We ran PBE on InAlO<sub>3</sub> in R-3c and found that its conduction-band effective mass is 0.27 mₑ. When T′-phase Pr<sub>2</sub>CuO<sub>4</sub> (+1% biaxial strain parallel to (001), zero out-of-plane strain) is calculated with PBE, the magnetization M is 0.5 μB/atom. We ran PBEsol on Ga<sub>2</sub>PAs in P-4m2 (biaxially strained by -0.5% in the (100) plane) (remark: doubtful) and found that its ε<sub>s</sub> is 14. We ran mBJ on Mg<sub>3</sub>Zn<sub>3</sub>W<sub>2</sub>N<sub>8</sub> in Pm (biaxially strained by +3% in the (001) plane) and found that its theoretical smallest valence-to-conduction band gap at the same k-point is 3.807 eV. We ran r2SCAN on SiSn in P3m1 (+3% biaxial strain in the (0001) plane) and found that its theoretical energy gap is 0.0 eV. When WNb<sub>3</sub>S<sub>8</sub> in P-6m2 (biaxially strained by -1% in the (0001) plane) is calculated with GFN1-xTB (tight binding), the density of states within about 0.4 eV of the Fermi energy is 0.723 states/eV per atom, the strain energy per atom is 1.447 meV/atom and the mean in-plane stress σ<sub>∥</sub> (positive = tensile) is -1.704 GPa. When Na<sub>2</sub>Ge<sub>2</sub>Se<sub>5</sub> in Cmcm (uniaxial strain ε = -1.6% along [010]) is calculated with PBEsol, the volume is 27 Å³/atom. Measurements on unstrained Na2Ge2Se5 (Cmcm) find a volume of 27.66 Å³/atom (diffraction). We ran r2SCAN on Li<sub>6</sub>CuCrF<sub>12</sub> in R-3 and found that its magnetization M is 0.1 μB/atom. When RuCo<sub>2</sub>Ni<sub>2</sub>Si<sub>10</sub> in R3m (at 1.5 GPa) is calculated with PBEsol, the density of states within about 0.4 eV of the Fermi energy is 0.282 states/eV per atom. We ran EAM (force field) on Ru (remark: without LO-TO splitting) and found that its highest optical phonon frequency at Γ is 318 cm-1. When CsTi2CP in P4mm is calculated with LDA, the E<sub>form</sub> is -0.4 eV/atom. When tetragonal BaTiO3 in P4mm is calculated with PBEsol, the lowest optical phonon frequency at Γ (imaginary shown as negative) is -109.9 cm-1.